DFT results

ordered Hg₀.₅Zn₀.₅Se (P-4m2, no. 115), at 3 GPa; PET-MAD-S 1.6+D3(BJ) (machine-learned potential); mean lattice thermal conductivity at 300 K 1.039 W/(m K); lattice thermal conductivity across the c axis at 300 K 1.233 W/(m K); lattice thermal conductivity along the c axis at 300 K 0.652 W/(m K); mean lattice thermal conductivity at 300 K with a single isotope of each element 1.045 W/(m K)
KCsLi2S2 (P4mm); r2SCAN; mean lattice thermal conductivity at 300 K 2.164 W/(m K); lattice thermal conductivity across the c axis at 300 K 2.760 W/(m K); lattice thermal conductivity along the c axis at 300 K 0.972 W/(m K); mean lattice thermal conductivity at 300 K with a single isotope of each element 2.175 W/(m K)
Al3AsSb2 (P3m1), at 2 GPa; PET-OMAD-S (machine-learned potential); mean lattice thermal conductivity at 300 K 25.15 W/(m K); lattice thermal conductivity across the c axis at 300 K 26.98 W/(m K); lattice thermal conductivity along the c axis at 300 K 21.49 W/(m K); mean lattice thermal conductivity at 300 K with a single isotope of each element 25.48 W/(m K)
ordered MgS₀.₂₅Se₀.₇₅ (Pm-3m, no. 221), -0.8% uniaxial deformation along [110]; PET-OMAD-S (machine-learned potential); mean lattice thermal conductivity at 300 K 8.200 W/(m K); mean lattice thermal conductivity at 300 K with a single isotope of each element 8.361 W/(m K)
Cd₃CaF₈ (Pm-3m, no. 221); r2SCAN (remark: doubtful: two programs disagree under PBEsol); mean lattice thermal conductivity at 300 K 3.801 W/(m K); mean lattice thermal conductivity at 300 K with a single isotope of each element 3.810 W/(m K)
Mg4CdZnO6 (P-3m1); r2SCAN (remark: doubtful: the result may have an error that comes from the set-up or the analysis); mean lattice thermal conductivity at 300 K 9.646 W/(m K); lattice thermal conductivity along the c axis at 300 K 5.675 W/(m K); mean lattice thermal conductivity at 300 K with a single isotope of each element 9.977 W/(m K)
SnSi₂ (I4₁/amd, no. 141), biaxially strained by -2.25% in the (001) plane; PET-OMat-S (machine-learned potential); mean lattice thermal conductivity at 300 K 34.93 W/(m K); lattice thermal conductivity across the c axis at 300 K 39.66 W/(m K); lattice thermal conductivity along the c axis at 300 K 25.47 W/(m K); mean lattice thermal conductivity at 300 K with a single isotope of each element 38.98 W/(m K)
ordered Ga₀.₇₅Al₀.₂₅Sb (P3m1, no. 156); PET-OMAD-S (machine-learned potential); mean lattice thermal conductivity at 300 K 22.69 W/(m K); lattice thermal conductivity across the c axis at 300 K 24.02 W/(m K); lattice thermal conductivity along the c axis at 300 K 20.01 W/(m K); mean lattice thermal conductivity at 300 K with a single isotope of each element 23.06 W/(m K)
ordered In₀.₆Al₀.₄N (I-4m2, no. 119); PET-OMat-S (machine-learned potential); mean lattice thermal conductivity at 300 K 51.77 W/(m K); lattice thermal conductivity across the c axis at 300 K 64.19 W/(m K); mean lattice thermal conductivity at 300 K with a single isotope of each element 52.08 W/(m K)
ZrSrN₂ (R-3m, no. 166); PET-MAD-S 1.6 (machine-learned potential); mean lattice thermal conductivity at 300 K 6.881 W/(m K); lattice thermal conductivity across the c axis at 300 K 7.095 W/(m K); lattice thermal conductivity along the c axis at 300 K 6.454 W/(m K); mean lattice thermal conductivity at 300 K with a single isotope of each element 6.941 W/(m K)
zinc germanium arsenide (P-4m2, no. 115); PET-MAD-S 1.6 (machine-learned potential); mean lattice thermal conductivity at 300 K 26.95 W/(m K); lattice thermal conductivity across the c axis at 300 K 28.41 W/(m K); lattice thermal conductivity along the c axis at 300 K 24.03 W/(m K); mean lattice thermal conductivity at 300 K with a single isotope of each element 28.32 W/(m K); vs measured: ZnGeAs2 (I-42d): thermal conductivity 0.11 W/(cm K) (300 K), thermal conductivity 11 W/(m K) (300 K)
InSc₂YN₄ (Pmmm, no. 47); PBEsol (remark: doubtful); mean lattice thermal conductivity at 300 K 6.019 W/(m K); mean lattice thermal conductivity at 300 K with a single isotope of each element 6.021 W/(m K)
Zn₂MgS₂Te (Imm2, no. 44), -2.4% uniaxial deformation along [100]; r2SCAN; mean lattice thermal conductivity at 300 K 9.291 W/(m K); mean lattice thermal conductivity at 300 K with a single isotope of each element 9.660 W/(m K)
rutile hafnium oxide; PET-OMat-S (machine-learned potential); mean lattice thermal conductivity at 300 K 21.65 W/(m K); lattice thermal conductivity across the c axis at 300 K 18.53 W/(m K); lattice thermal conductivity along the c axis at 300 K 27.89 W/(m K); mean lattice thermal conductivity at 300 K with a single isotope of each element 21.77 W/(m K); vs measured: HfO2 (monoclinic, P21/c): thermal conductivity 1.14 W/(m K); HfO2 (phase not stated): thermal conductivity 1.14 W/(m K) (298 to 698 K), thermal conductivity 1.1 W/(m K) (298 K)
4H-ZnS (P63mc); r2SCAN; mean lattice thermal conductivity at 300 K 30.52 W/(m K); lattice thermal conductivity across the c axis at 300 K 30.84 W/(m K); lattice thermal conductivity along the c axis at 300 K 29.86 W/(m K); mean lattice thermal conductivity at 300 K with a single isotope of each element 33.70 W/(m K); vs measured: ZnS (cubic, F-43m): thermal conductivity 0.27 W/(cm K) (300 K); ZnS (phase not stated): thermal conductivity 0.27 W/(cm K) (300 K, pulse method); ZnS (wurtzite, P63mc): thermal conductivity 27 W/(m K) (in the basal plane)
ordered Hf₀.₇₅Ti₀.₂₅O₂ (P-43m, no. 215); PET-OMat-S (machine-learned potential); mean lattice thermal conductivity at 300 K 3.482 W/(m K); mean lattice thermal conductivity at 300 K with a single isotope of each element 3.486 W/(m K)
β-cristobalite silica (I-42d, no. 122), -2% uniaxial deformation along [110]; PET-MAD-S 1.6+D3(BJ) (machine-learned potential); mean lattice thermal conductivity at 300 K 13.03 W/(m K); lattice thermal conductivity across the c axis at 300 K 13.64 W/(m K); lattice thermal conductivity along the c axis at 300 K 11.82 W/(m K); mean lattice thermal conductivity at 300 K with a single isotope of each element 13.06 W/(m K); vs measured: unstrained SiO2 (P3121): thermal conductivity 6.21 W/(m K) (single crystal, in the basal plane, 300 K, TPRC recommended value from compiled measurements); unstrained SiO2 (amorphous, fused quartz glass): thermal conductivity 1.4 W/(m K); unstrained SiO2 (quartz, P3121): thermal conductivity 0.104 W/(cm K) (single crystal, along c, 300 K, recommended values, high purity)
ordered Mg₀.₅Zn₀.₅O (C2/m, no. 12), at 2.5 GPa; PET-MAD-S 1.6 (machine-learned potential); mean lattice thermal conductivity at 300 K 10.07 W/(m K); mean lattice thermal conductivity at 300 K with a single isotope of each element 10.26 W/(m K)
alpha-gallium oxide (R-3c, no. 167), biaxially strained by +2% in the (10-10) plane; PET-OMAD-S (machine-learned potential); mean lattice thermal conductivity at 300 K 10.01 W/(m K); lattice thermal conductivity across the c axis at 300 K 9.132 W/(m K); lattice thermal conductivity along the c axis at 300 K 11.76 W/(m K); mean lattice thermal conductivity at 300 K with a single isotope of each element 10.07 W/(m K); vs measured: unstrained Ga2O3 (β, C2/m): thermal conductivity 21 W/(m K)
ordered AlAs₀.₂Sb₀.₈ (Imm2, no. 44), at 0.5 GPa; PET-MAD-S 1.6 (machine-learned potential); mean lattice thermal conductivity at 300 K 28.54 W/(m K); mean lattice thermal conductivity at 300 K with a single isotope of each element 29.05 W/(m K)
Cd₂MgS₂Se (I-4m2, no. 119); PET-MAD-S 1.6 (machine-learned potential); mean lattice thermal conductivity at 300 K 7.404 W/(m K); lattice thermal conductivity across the c axis at 300 K 8.063 W/(m K); mean lattice thermal conductivity at 300 K with a single isotope of each element 7.601 W/(m K)
aluminum sulfide (I4₁md, no. 109); PET-OMat-S (machine-learned potential); mean lattice thermal conductivity at 300 K 7.236 W/(m K); lattice thermal conductivity across the c axis at 300 K 7.128 W/(m K); lattice thermal conductivity along the c axis at 300 K 7.451 W/(m K); mean lattice thermal conductivity at 300 K with a single isotope of each element 7.275 W/(m K)
magnesium cyanamide (R-3m, no. 166), biaxially strained by +1% in the (11-20) plane; r2SCAN (remark: doubtful: two programs disagree under PBEsol); mean lattice thermal conductivity at 300 K 25.57 W/(m K); lattice thermal conductivity along the c axis at 300 K 30.63 W/(m K); mean lattice thermal conductivity at 300 K with a single isotope of each element 26.57 W/(m K)
AlIn₅Sb₆ (P3m1, no. 156); PET-OMAD-S (machine-learned potential); mean lattice thermal conductivity at 300 K 6.338 W/(m K); lattice thermal conductivity across the c axis at 300 K 6.737 W/(m K); lattice thermal conductivity along the c axis at 300 K 5.541 W/(m K); mean lattice thermal conductivity at 300 K with a single isotope of each element 6.368 W/(m K)
ordered Si₀.₇₅Ge₀.₂₅C (P-43m, no. 215); r2SCAN; mean lattice thermal conductivity at 300 K 222.8 W/(m K)
AlGa₂N₃ (I-4m2, no. 119), +1.6% uniaxial deformation along [110]; PET-OMAD-S (machine-learned potential); mean lattice thermal conductivity at 300 K 98.10 W/(m K); lattice thermal conductivity across the c axis at 300 K 110.8 W/(m K); mean lattice thermal conductivity at 300 K with a single isotope of each element 105.9 W/(m K)
germanium nitride (I-43d, no. 220); r2SCAN (remark: doubtful: two programs disagree under PBEsol); mean lattice thermal conductivity at 300 K 80.26 W/(m K); mean lattice thermal conductivity at 300 K with a single isotope of each element 92.99 W/(m K)
zinc-blende ZnSe; PET-MAD-S 1.6 (machine-learned potential); mean lattice thermal conductivity at 300 K 21.65 W/(m K); mean lattice thermal conductivity at 300 K with a single isotope of each element 23.09 W/(m K); vs measured: thermal conductivity 19 W/(m K) (300 K)
SnHfS₄ (P-3m1, no. 164), superlattice, 1/1 stacking; r²SCAN+D3(BJ) (remark: doubtful); mean lattice thermal conductivity at 300 K 11.58 W/(m K); mean lattice thermal conductivity at 300 K with a single isotope of each element 11.77 W/(m K)
ordered Cd₀.₂Hg₀.₈S₀.₂Se₀.₈ (Imm2, no. 44); PBEsol (remark: doubtful); mean lattice thermal conductivity at 300 K 0.828 W/(m K); mean lattice thermal conductivity at 300 K with a single isotope of each element 0.831 W/(m K)
Zn₅Cd₂O₇ (R3m, no. 160); PET-MAD-S 1.6 (machine-learned potential); mean lattice thermal conductivity at 300 K 12.61 W/(m K); lattice thermal conductivity across the c axis at 300 K 15.46 W/(m K); lattice thermal conductivity along the c axis at 300 K 6.896 W/(m K); mean lattice thermal conductivity at 300 K with a single isotope of each element 13.34 W/(m K)
ordered Cd₀.₇₅Zn₀.₂₅S (P-43m, no. 215); r2SCAN; mean lattice thermal conductivity at 300 K 10.35 W/(m K); mean lattice thermal conductivity at 300 K with a single isotope of each element 10.95 W/(m K)